Benchmark for monoclinic CrF2

Cohesive energy
- expt.: 4.75 eV per atom (heats of formation)
- calculated, PBE: 4.36 eV/atom

Density
- expt.: 3.79 g/cm³ (298 K)
- calculated, PBE: 3.57 g/cm³
- calculated, PBE+U: 3.58 g/cm³

Volume
- expt.: 12.96 Å³/atom (diffraction)
- calculated, PBE: 13.94 Å³/atom
- calculated, PBE+U: 13.9 Å³/atom